Calculated properties

cubic TaW3 (#223) by PBEsol -> volume 16.4 Å³/atom
tetragonal ZrAlC2 (#123) by PET-OMAD-S (machine-learned potential) -> volume 11.5 Å³/atom
monoclinic VW3MoC4N (#8) by MACE-MPA-0 (machine-learned potential) -> volume 10.0 Å³/atom
C15 ScAl2 (#227) by SevenNet-0 (machine-learned potential) -> volume 18.2 Å³/atom
orthorhombic ordered In0.5Al0.5Sb (#31) by PBE -> volume 33.3 Å³/atom
monoclinic WAs2 (#12) by PBE -> volume 17.4 Å³/atom
MgCdHg3ZnTe6 (P1), +2.4% uniaxial strain along [010] by PET-OMAD-S (machine-learned potential) -> volume 33.4 Å³/atom
cubic ordered In0.5Ga0.5 (#221) by MACE-MPA-0 (machine-learned potential) -> volume 23.3 Å³/atom
In3PAs2 (I-4m2) by optB88-vdW -> volume 28.4 Å³/atom
rhombohedral Sr2N (#166) by PBE+D3(BJ) -> volume 28.6 Å³/atom
orthorhombic AlSb (#59) by PET-OMat-S (machine-learned potential) -> volume 23.6 Å³/atom [expt.: AlSb (F-43m): volume 28.86 Å³/atom (diffraction)]
monoclinic Hf2Ni2GeSi3 (#6), uniaxial strain ∥ [100]: +2% by PBE -> volume 16.5 Å³/atom
Zn3STe2 (I4/mmm) by PBEsol -> volume 21.0 Å³/atom
hexagonal MoSeTe (#187) by PBE+D3(BJ) -> volume 21.8 Å³/atom
tetragonal WO3 (#130), under 2 GPa pressure by PBEsol -> volume 13.2 Å³/atom [expt.: WO3 (P4/ncc) at ambient pressure: volume 13.74 Å³/atom (diffraction)]
rhombohedral TiCu (#166) by EAM (force field) (remark: doubtful: it relaxed to a cell whose proportions differ from the given one's by over 8%) -> volume 15.0 Å³/atom [expt.: TiCu (P4/mmm): volume 14.08 Å³/atom (diffraction)]
monoclinic Ru2IrNi (#10), under 20 GPa pressure by PET-OMat-S (machine-learned potential) -> volume 12.6 Å³/atom
monoclinic FeRuCo2Ni2 (#6), uniaxial strain ∥ [010]: +2% by PBE -> volume 11.7 Å³/atom
trigonal AuCuSb2 (#164) by PBEsol -> volume 21.0 Å³/atom
monoclinic NbMo3S7Se (#6), +1.5% (001) biaxial strain by r²SCAN+D3(BJ) -> volume 18.9 Å³/atom
hcp Ge (P63/mmc) by r2SCAN -> volume 18.7 Å³/atom [expt.: Ge (Fd-3m): volume 22.63 Å³/atom (298 K, diffraction)]
tetragonal HgCl2 (#122) by MACE-MPA-0 (machine-learned potential) -> volume 36.1 Å³/atom [expt.: HgCl2 (Pnma): volume 27.37 Å³/atom (diffraction)]
DyBi2O4Br (P4/mmm) by SevenNet-l3i5 (machine-learned potential) -> volume 18.0 Å³/atom [expt.: volume 17.17 Å³/atom (diffraction)]
rhombohedral InGa2AlO6 (#146), uniaxial strain ∥ [0001]: +3% by PBEsol -> volume 10.2 Å³/atom
tetragonal Pb2ZrTiO6 (#99), uniaxial strain ∥ [110]: -0.5% by PBE -> volume 14.3 Å³/atom
rutile TiO2 (#136), under 12 GPa pressure by PBE -> volume 10.1 Å³/atom [expt.: TiO2 (P42/mnm) at ambient pressure: volume 10.39 Å³/atom (diffraction)]
ZrAgGe (I4/mmm), -0.5% uniaxial strain along [110] by PET-MAD-S 1.6 (machine-learned potential) -> volume 18.4 Å³/atom
hexagonal Cu2InAlO5 (#194) by MACE-MPA-0 (machine-learned potential) -> volume 11.6 Å³/atom
rhombohedral ordered Cd0.5Mg0.5S (#160) by AM05 -> volume 24.3 Å³/atom
hexagonal ZrFe6Ge6 (#191), magnetic moments reversed on every other (0001) plane by PBE -> volume 13.9 Å³/atom [expt.: ZrFe6Ge6 (P6/mmm): volume 13.59 Å³/atom (diffraction)]
tetragonal Ba2RuNbO6 (#123) by PBE -> volume 13.6 Å³/atom
monoclinic Pb6S5Se (#12), under 2 GPa pressure by PBE -> volume 26.5 Å³/atom